DFT results

When Cd3BeS4 [I-42m] is calculated with HSE06, the calculated least direct gap is 2.70 eV and the calculated band gap with spin-orbit coupling is 2.68 eV.
When Cd(OH)2 (P-3m1) is measured, the band gap is 4.45 eV (nanostructure, 40 nm, optical absorption). We ran HSE06 on Cd(OH)2 [P-3m1] and found that its calculated least direct gap is 3.85 eV and its calculated band gap with spin-orbit coupling is 3.43 eV.
When K2SrHgCl6 [R3] is calculated with HSE06, the calculated least direct gap is 4.50 eV, the calculated band gap with spin-orbit coupling is 4.24 eV and the calculated least direct gap with spin-orbit coupling is 4.46 eV.
We ran HSE06 on La6CrGe2S14 [P1] and found that its calculated least direct gap is 1.90 eV.
We ran HSE06 on RaFeO2Br [Cmcm] and found that its calculated least direct gap is 1.74 eV and its calculated band gap with spin-orbit coupling is 1.74 eV.
We ran HSE06 on (C6H8N2)(C6I2F4) [P-1] and found that its calculated least direct gap is 3.93 eV, its calculated band gap with spin-orbit coupling is 3.83 eV and its calculated least direct gap with spin-orbit coupling is 3.86 eV.
When NiCoMnS3 [P21/m] is calculated with HSE06, the calculated least direct gap is 0.98 eV.
We ran HSE06 on C16H14 [C2/c] and found that its calculated least direct gap is 6.24 eV and its calculated band gap with spin-orbit coupling is 6.17 eV.
We ran HSE06 on Ca2NpF8 [I4/mmm] and found that its calculated least direct gap is 4.12 eV.
We ran HSE06 on BaHf(AsO4)2 [P-3] and found that its calculated least direct gap is 6.16 eV, its calculated band gap with spin-orbit coupling is 6.12 eV and its calculated least direct gap with spin-orbit coupling is 6.12 eV.